D019 WIr3 was studied in r²SCAN, where its volume equals 14.4 Å3/atom. In experiments on it, the volume is 14.35 Å³/atom (diffraction).
Within SCAN+rVV10, scandium(III) sulfide (Sc2S3) in R-3 (at p = 2 GPa) is found to have a volume of 20.9 Å3/atom.